1. La5AlO9 [P3m1]: HSE06@PBE computed min. direct gap 4.263 eV
2. α-cristobalite silica [P41212, #92]: PBEsol computed min. direct gap 5.551 eV [measured: SiO2 (P42/mnm): optical gap 8.75 eV (single crystal, 290 K, optical absorption threshold)]